Computed values

hybrid DFT (HSE06) gives Co$_5$Ni$_3$Pt$_2$ (Amm2) a calculated energy gap of 0.00 eV.
PBEsol+DMFT gives Gd$_2$Rh$_3$Al (R$\bar{3}$m) (at 7.5 GPa) (remark: 4f levels left out) a calculated energy gap of 0.00 eV.
DD-r²SCANH predicts that ScCa$_2$TaO$_6$ (Fm$\bar{3}$m) (on the lattice of ScPb2TaO6) has a calculated energy gap of 5.43 eV.
DFT (PBEsol) predicts that In$_4$GaP$_3$As$_2$ (Imm2) (remark: doubtful: the gap is so narrow that the bands may be crossed or inverted) has a calculated energy gap of 0.14 eV.
DFT-LDA predicts that HfNbF$_6$ (Fm$\bar{3}$m) (+1% biaxial strain in the (111) plane, other dimensions held) has a calculated energy gap of 0.00 eV.
PBEsol+DMFT predicts that VZr$_3$Se$_5$Te$_3$ (P3m1) has a calculated energy gap of 0.00 eV.
In the lab, C22F14 (P21/c) shows a band gap of 2.5 eV (film, 10 nm). rVV10 predicts that C22F14 (P21/c) (-1% biaxial strain in the (010) plane) has a calculated energy gap of 0.44 eV.
hybrid DFT (HSE06) gives Sr2Au2Bi (Cmmm) a calculated energy gap of 0.00 eV.
DFT (PBEsol) predicts that MnIr2Zn (R-3m) has a calculated energy gap of 0.00 eV.
evGW0@PBEsol gives PbGaBO$_4$ (Pnma) a calculated energy gap of 4.67 eV.
hybrid DFT (HSE06) predicts that MgGaF$_5$ (P$\bar{1}$) has a calculated energy gap of 6.83 eV.
M05-2X predicts that C$_2$H$_5$N$_{11}$O$_2$ (P$\bar{1}$) (at 4.5 GPa) has a calculated energy gap of 5.94 eV.
DFT (PBEsol) gives In$_6$AlSb$_7$ (R3m) (+1.5% uniaxial strain along [1-100]) a calculated energy gap of 0.00 eV.
DFT (r2SCAN) gives KCO$_2$H (Cmcm) (-1% biaxial strain in the (100) plane) a calculated energy gap of 4.79 eV.
r²SCAN+SOC gives OsRuFe$_2$P$_4$ (Pm) a calculated energy gap of 0.00 eV.
HSE03 gives CdGaBiTe (R3m) (on the lattice of CdGaSbTe) a calculated energy gap of 0.00 eV.
M08-SO gives C$_{18}$H$_{15}$NO$_2$ (P2$_1$) (at 1.5 GPa) a calculated energy gap of 7.19 eV.
DFT (PBEsol) gives DyTlSe$_2$ (R$\bar{3}$m) a calculated energy gap of 0.00 eV.
hybrid DFT (HSE06) gives MgHfN$_2$ (P3m1) a calculated energy gap of 3.48 eV.
DD-r²SCANH gives Na$_3$Ba$_3$Sb$_2$Bi (P$\bar{6}$2m) (+2.4% shear strain between [11-20] and [0001]) a calculated energy gap of 1.50 eV.
DFT (r2SCAN) gives ZnScAlTe$_4$ (I$\bar{4}$) a calculated energy gap of 1.72 eV.
hybrid DFT (HSE06) predicts that MnCo4Te6 (R-3) (-1% biaxial strain in the (0001) plane) (remark: not the ground state) has a calculated energy gap of 0.00 eV.
DFT (PBEsol) gives In2WBr6 (Fm-3m) a calculated energy gap of 0.00 eV.
hybrid DFT (HSE06) predicts that Ta$_2$Ni$_2$AlIn (P$\bar{4}$m2) has a calculated energy gap of 0.24 eV.